Computed values

compound & space group & system & method & remark & result & experimental value \\
\hline
silicon carbide & I2$_1$2$_1$2$_1$ & - & HSE06 & - & computed electronic band gap 0.16 eV & SiC (4H, P63mc): band gap 3.2 eV (298 K) \\
RbKCsTiOF5 & Imm2 & - & HSE06 & - & E$_f$ -3.08 eV/atom & - \\
Sc$_3$PtGa$_3$Si$_2$ & P-62m & - & r2SCAN & - & E$_f$ -0.84 eV/atom & - \\
TiRhAl$_6$ & P4/mmm & - & HISS & without LO-TO splitting & top zone-centre optical mode 378 cm-1 & - \\
Ti6PtPd & Pm-3 & - & r²SCAN+SOC & - & volume 15.9 Å³/atom & - \\
Ti$_3$InGa$_2$ & P4/mmm & - & HSE06 & doubtful: it includes the strain energy of another functional's geometry & E$_f$ -0.43 eV/atom & - \\
BaNbP2O8 & C2/m & - & HSE06 & without LO-TO splitting & top zone-centre optical mode 1206 cm-1 & - \\
MgCdSSe & P3m1 & ε$_{biax}$ = +2% in the (0001) plane & PBEsol & without LO-TO splitting & top zone-centre optical mode 314 cm-1 & - \\
HfAgInSn & Pmmm & - & PET-OMAD-S (machine-learned potential) & - & volume 20.2 Å³/atom & - \\
NbCoSi & F-43m & +3% uniaxial strain along [111] & r2SCAN & - & lowest optical phonon frequency at Γ (imaginary shown as negative) 269.9 cm-1; directionally averaged lattice thermal conductivity κ$_L$ at 300 K 32.93 W/(m·K); lattice contribution to the thermal conductivity normal to the c axis at 300 K 33.54 W/(m·K); c-axis lattice thermal conductivity at 300 K 31.70 W/(m·K); average κ$_L$ at 300 K (isotopically pure) 33.08 W/(m·K) & - \\
Na$_4$AuBr$_3$ & Cmmm & - & r2SCAN & - & E$_f$ -1.45 eV/atom & - \\
Cr$_6$AlGaN$_2$ & Fm-3m & - & rVV10+SOC & - & electronic density of states near the Fermi level (within about 0.2 eV) 1.038 states/eV per atom & - \\
A15 Nb$_3$Rh & - & - & r2SCAN & - & volume 17.0 Å³/atom & volume 16.73 Å³/atom (diffraction) \\
Sc2Ag3 & I4/mmm & - & r2SCAN & - & volume 19.1 Å³/atom & - \\
ordered Ta$_{0.5}$Nb$_{0.5}$Bi & Pmm2 & ε$_{biax}$ = -2% in the (010) plane & r2SCAN & - & unit-cell edge length a 3.741 angstrom; b-axis lattice constant 3.918 angstrom; unit cell dimension c 12.34 angstrom; density 12.71 g/cc; mean nearest-neighbour distance 2.858 angstrom; shortest Nb–X distance (X in the first shell) 2.861 angstrom & - \\
LiTiRhPb & F-43m & - & rSCAN & - & E$_f$ -0.49 eV/atom & - \\